C17H22B10 (P-1): calculated and measured properties

Volume: expt.: 9.63 Å³/atom (293 K, diffraction) | calculated: r2SCAN+D3(BJ) 9.037 Å³/atom; HSE06+D3 9.2 Å³/atom; PET-OMAD-S+D3(BJ) (machine-learned potential) 8.721 Å³/atom; r2SCAN+D3(BJ)-ATM 9.169 Å³/atom; optPBE-vdW 9.333 Å³/atom; PET-OMat-S+D3(BJ) (machine-learned potential) 9.092 Å³/atom